{"formula": "monoclinic Ag4Cr3CoO8", "sg": "#12", "xc": "r2SCAN", "highest spin moment of any atom [μ_B]": 2.870}
{"formula": "orthorhombic Sr2Mn2O5", "sg": "#55", "xc": "r2SCAN", "remark": "not the ground state", "highest spin moment of any atom [μ_B]": 3.638, "measured": "ordered moment = 3.44 μB (for Mn, at 20 K, by neutron diffraction, on a powder)"}
{"formula": "tetragonal Hf2TiVO8", "sg": "#111", "case": "lattice fixed to that of Hf2ZrTiO8", "xc": "PBEsol+U", "highest spin moment of any atom [μ_B]": 1.036}
{"formula": "rhombohedral lithium iron phosphate (LiFePO4)", "sg": "#148", "case": "(0001) biaxial strain, ε = +4.5%", "xc": "PBE", "remark": "not the ground state", "highest spin moment of any atom [μ_B]": 3.355, "total energy per atom referenced to zero strain [meV atom⁻¹]": 25.03, "mean biaxial stress (tension positive) [GPa]": 7.372, "measured": "unstrained LiFePO4 (olivine, orthorhombic, Pnma): ordered moment = 4.09 μB (for Fe, quoted from earlier work)"}